Computed values

HSE06 run on trigonal Al2Ru7 (P-3m1) finished: density of states N(E) averaged over approximately EF ± 0.2 eV = 0.384 states/eV per atom, spin polarization ratio near the Fermi energy = 7.52 %, highest spin moment of any atom = 2.120 Bohr magnetons
HLE17 run on tetragonal IrBaGe (P4/nmm), (001) biaxial strain, ε = -3% finished: density of states N(E) averaged over approximately EF ± 0.2 eV = 0.767 states/eV per atom
HSE06 run on MgZr2N (R-3m) finished: density of states N(E) averaged over approximately EF ± 0.2 eV = 0.491 states/eV per atom, average Fermi velocity = 3.893 10⁵ m/s
HSE06 run on AlB2-type zirconium diboride (P6/mmm), (10-10) biaxial strain, ε = +1% finished: density of states N(E) averaged over approximately EF ± 0.2 eV = 0.082 states/eV per atom, strain-induced change in total energy = 3.957 meV atom⁻¹, avg. in-plane stress (+ = tension) = 6.110 GPa
HSE12 run on monoclinic AgMgSe2O6 (C2/m), ε_[100] = +2.4%, uniaxial finished: density of states N(E) averaged over approximately EF ± 0.2 eV = 0.139 states/eV per atom, strain-induced change in total energy = 0.745 meV atom⁻¹, uniaxial stress (+ tensile, − compressive) = 0.691 GPa
r²SCAN+D3(BJ) run on β1-AlCu3 finished: density of states N(E) averaged over approximately EF ± 0.2 eV = 0.252 states/eV per atom, average Fermi velocity = 12.29 10⁵ m/s
r²SCAN run on Cu2HgPbSSe3 (Cm), on the lattice of Cu2HgGeSSe3 finished: density of states N(E) averaged over approximately EF ± 0.2 eV = 0.146 states/eV per atom
PBEsol run on ZrCuAuZn (F-43m) finished: density of states N(E) averaged over approximately EF ± 0.2 eV = 0.364 states/eV per atom, average Fermi velocity = 5.273 10⁵ m/s, modulus of rigidity (Hill average) = 25.76 GPa, aggregate Young's modulus Y (VRH) = 72.96 GPa, free-carrier plasma energy averaged over all directions = 4.155 eV, orientationally averaged ρλ figure of merit = 16.29 10⁻¹⁶ Ω m²
LDA run on rhombohedral NiCo3GeSi3 (R3) finished: density of states N(E) averaged over approximately EF ± 0.2 eV = 0.394 states/eV per atom
r²SCAN+D3(BJ)-ATM run on hexagonal Hf2YB6 (P6/mmm) finished: density of states N(E) averaged over approximately EF ± 0.2 eV = 0.154 states/eV per atom
r²SCAN run on hexagonal ZrTaCN (P6_3mc), in the unit cell of TaNbCN finished: density of states N(E) averaged over approximately EF ± 0.2 eV = 0.238 states/eV per atom
HSE06 run on D019 SnFe3, ε_[1-100] = -1%, uniaxial finished: density of states N(E) averaged over approximately EF ± 0.2 eV = 0.310 states/eV per atom, spin polarization ratio near the Fermi energy = -22.37 %, highest spin moment of any atom = 3.066 Bohr magnetons, strain-induced change in total energy = -0.406 meV atom⁻¹, uniaxial stress (+ tensile, − compressive) = -0.067 GPa [measured: unstrained SnFe3 (P63/mmc): ordered moment 2.2 μB (for Fe, saturation magnetisation)]
r²SCAN run on alpha-titanium (P6_3/mmc), under biaxial strain of +2.4% in the (10-10) plane, other dimensions fixed finished: density of states N(E) averaged over approximately EF ± 0.2 eV = 1.008 states/eV per atom, average Fermi velocity = 2.932 10⁵ m/s, avg. in-plane stress (+ = tension) = 5.885 GPa
PBEsol run on rhombohedral SrAu4As2 (R-3m) finished: density of states N(E) averaged over approximately EF ± 0.2 eV = 0.229 states/eV per atom, modulus of rigidity (Hill average) = 15.09 GPa, aggregate Young's modulus Y (VRH) = 42.56 GPa, elastic modulus C11 = 136.5 GPa, elastic modulus C12 = 105.3 GPa, elastic modulus C13 = 47.45 GPa
LDA run on trigonal V2TiSiC4 (P3m1) finished: density of states N(E) averaged over approximately EF ± 0.2 eV = 0.404 states/eV per atom
HSE06 run on tetragonal Pb2Mg2Sr (I4/mmm) (remark: doubtful) finished: density of states N(E) averaged over approximately EF ± 0.2 eV = 0.384 states/eV per atom
r²SCAN run on orthorhombic AlCdB4 (Immm), in the unit cell of MgAlB4 finished: density of states N(E) averaged over approximately EF ± 0.2 eV = 0.120 states/eV per atom, free-carrier plasma energy averaged over all directions = 7.435 eV, orientationally averaged ρλ figure of merit = 11.47 10⁻¹⁶ Ω m²
HSE06 run on tetragonal GaIn (P4/mmm), in the unit cell of InSn finished: density of states N(E) averaged over approximately EF ± 0.2 eV = 0.406 states/eV per atom
revTPSS run on hexagonal Ni2La2GeSi (P-6m2) finished: density of states N(E) averaged over approximately EF ± 0.2 eV = 0.936 states/eV per atom
LDA run on orthorhombic Zr3La (Pmm2) finished: density of states N(E) averaged over approximately EF ± 0.2 eV = 1.323 states/eV per atom, average Fermi velocity = 2.730 10⁵ m/s
LDA run on tetragonal GaRhSr (P4/nmm) finished: density of states N(E) averaged over approximately EF ± 0.2 eV = 0.306 states/eV per atom
r²SCAN run on hexagonal SnZnNb4C2 (P-6m2) finished: density of states N(E) averaged over approximately EF ± 0.2 eV = 0.497 states/eV per atom
r²SCAN run on tetragonal niobium dioxide (NbO2) (P4_2/mnm), in the unit cell of TiO2 finished: density of states N(E) averaged over approximately EF ± 0.2 eV = 0.589 states/eV per atom
r²SCAN run on orthorhombic PtIrRuV (Pmmm) finished: density of states N(E) averaged over approximately EF ± 0.2 eV = 0.493 states/eV per atom, average Fermi velocity = 5.093 10⁵ m/s, modulus of rigidity (Hill average) = 204.1 GPa, aggregate Young's modulus Y (VRH) = 503.3 GPa, Poisson's ratio from the Hill-averaged bulk and shear moduli = 0.233, longitudinal wave velocity of the polycrystalline aggregate = 6.029 km s⁻¹